DFT results

- GaCdIr2 (space group Fm-3m, No. 225): GGA-PBEsol mean nearest-neighbour distance 2.687 Å, a 6.205 Å, mean bond length between the Cd site and its 8 nearest neighbours 2.687 Å
- AgC4N3 (space group Ima2, No. 46): MS1 directionally averaged hole effective mass (harmonic mean) 2.677 m_e
- Mn2Ni3Co5 (space group Amm2, No. 38): r²SCAN (remark: doubtful: it includes the strain energy of another functional's geometry) ΔHf 0.11 eV/atom
- SrCa2WN4 (space group Pmn21): GGA-PBEsol (remark: doubtful: the pseudopotential, basis or grid may have caused an error) reflectance (589 nm) 18.92 %, refractive index at 589 nm 2.540, refractive index at 193 nm 2.130, 193 nm extinction coefficient 1.589
- Ni5Co3B8 (space group Cm, No. 8): r²SCAN ΔHf -0.26 eV/atom
- Hg2Pb4SeTe5 (space group Cm, No. 8): r²SCAN CBM effective mass 0.23 m_e
- Zr2HfS6 (space group P-3m1, No. 164): LAK (remark: doubtful: it includes the strain energy of another functional's geometry) ΔHf -1.47 eV/atom
- ordered Hf0.5Zr0.5O2 (space group I41/a, No. 88), +0.5% biaxial strain in the (001) plane: GGA-PBEsol perpendicular strain ε⊥ along the (001) normal -0.202 %
- TaNb2MoC4 (space group P1), P1 order: PET-MAD-S 1.6 (machine-learned potential) Debye temperature from elastic constants 571.9 K
- Al2ScLaO6 (space group P4/mmm, No. 123): GGA-PBEsol cell volume per atom 10.1 Å3/atom
- In2Co (space group Fm-3m, No. 225): PET-OMat-S (machine-learned potential) polycrystalline longitudinal elastic wave velocity vl 3.927 km/s, shear sound speed (polycrystalline) 2.000 km/s, Debye temperature from elastic constants 246.2 K
- trigonal K2GeF6, +1.2% biaxial strain in the (0001) plane: vdW-DF-cx E_strain 0.998 meV atom⁻¹, average in-plane stress (σxx + σyy)/2 (tensile > 0) 0.820 GPa
- Ga2Ag3 (space group P-3m1, No. 164): PET-MAD-S 1.6 (machine-learned potential) C11 79.37 GPa, C12 70.66 GPa, C13 56.33 GPa, C33 149.7 GPa, C44 -0.68 GPa
- Pt5Pd3Cr2 (space group Pm, No. 6), spins ferromagnetic: r²SCAN net magnetization 0.62 μ_B/atom
- MgLi2SiTe4 (space group I-42m): HSEsol calculated smallest valence-to-conduction band gap at the same k-point 2.205 eV, optical transition energy (median) 5.868 eV
- 3R-MoSe2, +2% uniaxial strain along [0001]: LDA calculated band gap 0.98 eV; vs experiment: MoSe2 (3-layer polytype, R3m): optical gap 1.51 eV (nanostructure, 2 layers, photoluminescence)